Calculations on ScY2AgC [P4/mmm] with HSE06 hybrid DFT yield a B0 of 83 GPa.
Calculations on SrS (strontium sulfide) [R3m] with DFT (PBEsol) yield an average volume per atom of 27 Å³ per atom. When SrS (Fm-3m) is measured, the volume is 27.27 Å³/atom (diffraction).
With DFT-LDA, we obtain for Cu2BaP4 [I4/mmm] (remark: doubtful: it includes the strain energy of another functional's geometry) a formation energy of -0.5 eV atom⁻¹.
With r2SCAN meta-GGA, we obtain for PbTi2SnO6 [Amm2] (+3.6% biaxial strain in the (001) plane) a min. optical phonon freq. at Γ (imag. as negative) of 54.42 cm⁻¹, a mean clamped-ion dielectric constant of 6.272 and a directionally averaged long-wavelength refractive index of 2.505.
With HSE06 hybrid DFT, we obtain for Y2CuPd [Fm-3m] a calculated electronic band gap of 0.0 eV.
With r2SCAN+D3(BJ), we obtain for NiPtSe4 [P2/m] (cell parameters taken from PtNiS4) (remark: without LO-TO splitting) a highest Γ-point phonon frequency of 304 cm⁻¹.
With TM, we obtain for GeAl2ZrO6 [P-3m1] an average volume per atom of 11 Å³ per atom.
With HSE06 hybrid DFT, we obtain for Cu3V [P4/mmm] an electronic density of states near the Fermi level (within about 0.4 eV) of 0.544 states/eV per atom.